* Mg₂OS [Pmmn]: r²SCAN mean atomic volume 14 A^3/atom
* ZrSe2 [P21/m]: MS0 mean atomic volume 24 A^3/atom
* Ag3SbS2Te2 [C2]: GGA-PBEsol mean atomic volume 27 A^3/atom
* cesium hexabromotungstate(V) (CsWBr₆) [R-3m], under biaxial strain of +3% in the (0001) plane: r2SCAN+SOC mean atomic volume 37 A^3/atom
* Rh₃Ag₂Sb [P-3m1]: HSE mean atomic volume 16 A^3/atom
* alpha-mercuric sulfide: rev-vdW-DF2 mean atomic volume 24 A^3/atom; vs measured: volume 23.55 Å³/atom (diffraction)
* strontium aluminate (SrAl₂O₄) [Pnma], 10 GPa: HSE mean atomic volume 10 A^3/atom; vs measured: SrAl2O4 (P21) at ambient pressure: volume 13.71 Å³/atom (diffraction)
* Ta₂CoAl₃ [R-3m]: SevenNet-l3i5 (machine-learned potential) mean atomic volume 15 A^3/atom